First-principles data

AgInTe2 (I-42d)
functional: r2SCAN
bulk modulus: 42 GPa
expt.: bulk modulus = 34.01 GPa (powder)

VMnB8 (P21212)
functional: r2SCAN
mean atomic volume: 7.4 Å3/atom

AlCo5B4 (Pmmm)
functional: r2SCAN
mean atomic volume: 8.7 Å3/atom

CuPS (Pnma), (111) surface
functional: r2SCAN
surface energy per unit area: 0.58 J/m^2

AlCu3LiSbO6 (P312)
functional: HSE06
theoretical E_gap: 2.52 eV

Ce2Sr2O5 (Pbam)
functional: r2SCAN
theoretical E_gap: 0.00 eV

WTi15Sc4N20 (P4/m), compare: mixture
functional: LDA
band gap calculated within the local density approximation: 0.00 eV

CdBe31Te32 (P-43m)
functional: HSE06
theoretical E_gap: 2.70 eV